Computed values

| Formula | Symmetry | System | Functional | Remark | Mean atomic volume [Å3/atom] | expt. |
|---|---|---|---|---|---|---|
| C6H10Cl4N4Pd | #2 | - | PET-OMat-S+D3(BJ) (machine-learned potential) | - | 12.4 | - |
| cobalt nickel arsenide (Co2Ni9As) | #123 | -1.6% biaxial strain in the (001) plane | CHGNet 0.3.0 (machine-learned potential) | - | 11.0 | - |
| C6H10N2O4 | #72 | at 2 GPa | rVV10 | - | 7.5 | C6H10N2O4 (Ibam) at ambient pressure: volume 8.17 Å³/atom (293 K, diffraction) |
| V4HfSiN2 | #187 | - | r2SCAN | - | 12.1 | - |
| Nb3Cr2Mo3 | Immm | - | PBEsol | - | 15.1 | - |
| Cr2RuPt intermetallic | #47 | - | SevenNet-0 (machine-learned potential) | - | 13.4 | - |
| MnIr2Al4 intermetallic | #166 | - | PBEsol | - | 14.7 | - |
| CrTi2NbN4 | I-4m2 | - | PBEsol | - | 9.5 | - |
| CrRu2 intermetallic | #12 | +2.4% biaxial strain in the (001) plane | r2SCAN | - | 13.3 | - |
| Ni4In intermetallic | #74 | - | MACE-MPA-0 (machine-learned potential) | - | 12.7 | - |
| Nb2PtPd3 | Pmm2 | - | PET-OMat-S (machine-learned potential) | - | 16.0 | - |
| C2H12Ga2N2 | #14 | at 1.5 GPa | HSE06+D3 | - | 8.6 | - |
| W2Ru2Cu3Ni intermetallic | #69 | - | r2SCAN | - | 13.0 | - |
| Cd5S2SeTe2 | #107 | - | r2SCAN | - | 25.7 | - |
| GeZrO3 | Pm-3m | - | rev-vdW-DF2+U | - | 13.9 | - |
| ZrMn6AlIn3Sn2 | #187 | no spin | PBEsol | - | 15.6 | - |
| niobium molybdenum nitride (Nb2MoN3) | #139 | - | PBEsol | - | 10.3 | - |
| PdAs2O6 | #162 | +1% biaxial strain in the (10-10) plane | r2SCAN | - | 10.7 | - |
| bismuth indium fluoride (BiInF6) | #148 | - | SevenNet-l3i5 (machine-learned potential) | doubtful: it relaxed to a cell whose proportions differ from the given one's by over 8% | 19.0 | - |
| Mn3Si | Pm-3n | at 4 GPa | PBEsol | - | 10.5 | Mn3Si (Fm-3m) at ambient pressure: volume 11.67 Å³/atom (diffraction) |
| C6H2F4O2 | #14 | +3% biaxial strain in the (010) plane | HSE06+D3(BJ) | - | 11.3 | - |
| cerium silver arsenide (CeAg3As2) | #164 | - | PBEsol | - | 19.5 | - |
| CsKIn2Pb2 | P4mm | - | PBEsol | - | 37.0 | - |
| Pb2Cd2SnS5 | I4mm | +1% biaxial strain in the (110) plane | PET-OMAD-S (machine-learned potential) | - | 23.5 | - |
| Sn2PbBi2 | I4/mmm | - | r2SCAN | - | 31.8 | - |
| palladium nickel germanide (PdNiGe2) | #11 | -2.4% uniaxial strain along [001] | HSE06 | - | 14.5 | - |
| L10 FeNi | - | -2.4% uniaxial strain along [001] | PET-OMat-S (machine-learned potential) | - | 11.2 | unstrained FeNi (P4/mmm): volume 11.49 Å³/atom (diffraction) |
| FeSn4 | P4/mcc | +1.5% biaxial strain in the (001) plane | r2SCAN | doubtful | 23.2 | - |
| CF4 | #15 | - | HSE06+D3 | - | 13.4 | volume 13.32 Å³/atom (diffraction) |
| barium carbide (Ba2C3) | #58 | - | PBEsol+D3 | - | 22.4 | - |
| Sc3RuCoAl3Ga | #6 | Pm order with 33% unlike pairs | PET-OMat-S (machine-learned potential) | - | 17.0 | - |
| 1T-TiS2 | - | -2% uniaxial strain along [0001] | rev-vdW-DF2 | - | 18.3 | unstrained TiS2 (P-3m1): volume 19.14 Å³/atom (diffraction) |